When YbTc2 (space group No. 194) is calculated with PBEsol, the bulk modulus B is 178 GPa.
We ran r2SCAN on Ti2GeSi3 (space group C2) and found that its bulk modulus B is 141 GPa.
We ran r²SCAN+D4 on YCI (space group P21/c) and found that its bulk modulus B is 28 GPa. Measurements on YCI (layered monoclinic C2/m) find a bulk modulus of 37 GPa (300 K, neutron powder diffraction under pressure).
When Lu2CrSbO7 (space group C2/c) is calculated with r²SCAN+U, the bulk modulus B is 193 GPa.
We ran r2SCAN on Ba12Hf6Zr5TiO36 (space group No. 123) and found that its bulk modulus B is 168 GPa.
When Li2Sn(OH)6·2H2O (space group No. 14) is calculated with r²SCAN+rVV10, the bulk modulus B is 49 GPa.
When ordered RuIn0.5Ga2Al0.5 (space group No. 58) is calculated with r2SCAN, the bulk modulus B is 116 GPa.
We ran r2SCAN on MnFe3 (space group No. 225) and found that its bulk modulus B is 147 GPa.
We ran r2SCAN on K2HfSi3O9·H2O (space group P212121) and found that its bulk modulus B is 49 GPa.
We ran r²SCAN+rVV10 on As2Se2S (space group No. 166) and found that its bulk modulus B is 41 GPa.
We ran r²SCAN+U on HoRhO3 (space group No. 11) and found that its bulk modulus B is 164 GPa.
We ran r2SCAN on ordered Zr0.75Ti0.25N (space group No. 139) and found that its bulk modulus B is 266 GPa.
We ran r2SCAN on Mg2TiAlB8 (space group No. 47) and found that its bulk modulus B is 187 GPa.
We ran r2SCAN on Zn3MoO6 (space group No. 146) and found that its bulk modulus B is 97 GPa.
When VW6O12 (space group No. 146) is calculated with r2SCAN, the bulk modulus B is 130 GPa.
We ran r²SCAN+rVV10 on Cs2KBiF6 (space group Fm-3m) and found that its bulk modulus B is 36 GPa.
When Ti2TcFe (space group No. 225) is calculated with r2SCAN, the bulk modulus B is 170 GPa.
When Na2LiTaNb2O6 (space group No. 194) is calculated with r2SCAN, the bulk modulus B is 167 GPa.
When DyMg3Ni8 (space group No. 160) is calculated with r2SCAN, the bulk modulus B is 136 GPa.
We ran r2SCAN on Tm3O4F (space group C2/m) and found that its bulk modulus B is 152 GPa.
We ran r²SCAN+U on Cu4GeO4 (space group No. 88) and found that its bulk modulus B is 43 GPa.
We ran r2SCAN on Ni3BeZn2 (space group No. 123) and found that its bulk modulus B is 179 GPa.
When PaSi3 (space group No. 221) is calculated with PBEsol, the bulk modulus B is 134 GPa.
When Ca2InN (space group No. 63) is calculated with PBEsol, the bulk modulus B is 48 GPa.